First-principles data

As measured, SiC (P63mc) has a band gap of 3.26 eV (4H, 300 K). We ran HSE06 on 4H-carborundum and found that its theoretical widest gap near the Fermi level is 3.167 eV and its theoretical gap between filled and empty levels is 3.167 eV.
We ran HSE06 on InGaAlSb3 (P2) and found that its theoretical widest gap near the Fermi level is 0.916 eV and its theoretical gap between filled and empty levels is 0.916 eV.
We ran HSE06 on Cs2PtH4 (P42/mnm) and found that its theoretical widest gap near the Fermi level is 4.387 eV and its theoretical gap between filled and empty levels is 4.387 eV.
Measurements on undoped PtS2 (P-3m1) find a band gap of 0.95 eV. When the Hf_Pt defect in 1T-platinum disulphide (1 of 9 replaced) is calculated with HSE06, the theoretical widest gap near the Fermi level is 1.654 eV and the theoretical gap between filled and empty levels is 1.654 eV.
Experiment gives FeSi (P213) a band gap of 0.07 eV (cubic B20, single crystal, infrared reflectivity). We ran PBEsol0 on ε-FeSi (P213) and found that its theoretical widest gap near the Fermi level is 2.116 eV and its theoretical gap between filled and empty levels is 2.116 eV.
We ran HSE12 on the Ti_Ta defect in Ba3Ta2O8 (R-3m) (1 of 4 replaced) and found that its theoretical widest gap near the Fermi level is 5.042 eV, its theoretical gap between filled and empty levels is 0.536 eV, its net spin moment of the cell is 1 μB and its largest spin moment on one atom is 0.307 μB.
Experiment gives SiO2 (P3121) a band gap of 8.6 eV (XPS valence edge plus core-level electron energy loss onset). When α-cristobalite silicon(IV) oxide (P41212) is calculated with TM, the theoretical widest gap near the Fermi level is 5.503 eV and the theoretical gap between filled and empty levels is 5.503 eV.
When Cd7Se2Te5 (alloy, F-43m) is measured, the band gap is 1.39 eV (film, 295 K, band-edge). When Cd7Se2Te5 (R3m) is calculated with r2SCAN+rVV10, the theoretical widest gap near the Fermi level is 0.681 eV and the theoretical gap between filled and empty levels is 0.681 eV.
We ran HSE06+D3(BJ) on the Bi_Se defect (site 6 of 6) in InSe3 (P1) (x_Bi = 4.17%) and found that its theoretical widest gap near the Fermi level is 1.125 eV and its theoretical gap between filled and empty levels is 0.000 eV.
We ran HSE06 on the neutral H_i defect in CaCuW2O8 (P-1) (supercell size: 36 atoms) (remark: doubtful) and found that its theoretical widest gap near the Fermi level is 0.955 eV.
We ran TM on the Cl_Se defect (site 1 of 2) in Cu3PSSe3 (Cm) (1 of 12 replaced) and found that its theoretical widest gap near the Fermi level is 0.210 eV and its theoretical gap between filled and empty levels is 0.000 eV.
When CdSnP2 (chalcopyrite, I-42d) is measured, the band gap is 1.16 eV (300 K, direct, undoped). When the Te_Cd defect in cadmium tin diphosphide chalcopyrite (1 of 8 replaced) is calculated with HSE06, the theoretical widest gap near the Fermi level is 0.855 eV and the theoretical gap between filled and empty levels is 0.855 eV.
We ran r2SCAN on a neutral S vacancy (site 3 of 3) in BeLa3CrS7 (P63) (24-atom cell) (remark: not the ground state; doubtful) and found that its theoretical widest gap near the Fermi level is 0.501 eV.
Experiment gives InSe (R3m) a band gap of 1.25 eV (γ, single crystal, 298 K, PL peak energy, exfoliated multilayer flake about 20 nm thick, photoluminescence). When γ-indium(II) selenide is calculated with TPSSh, the theoretical widest gap near the Fermi level is 1.097 eV and the theoretical gap between filled and empty levels is 1.097 eV.
We ran N12-SX on a 2D sheet of Mo2SSeTe2 and found that its theoretical widest gap near the Fermi level is 1.863 eV and its theoretical gap between filled and empty levels is 1.863 eV.
When undoped In0.75Ga0.25As (alloy, F-43m) is measured, the band gap is 0.57 eV (12 K, band-to-band photoluminescence peak). We ran HSE06 on the neutral V_In defect (site 2 of 3) in In3GaAs4 (P3m1) (supercell size: 32 atoms) and found that its theoretical widest gap near the Fermi level is 0.263 eV and its theoretical gap between filled and empty levels is 0.000 eV.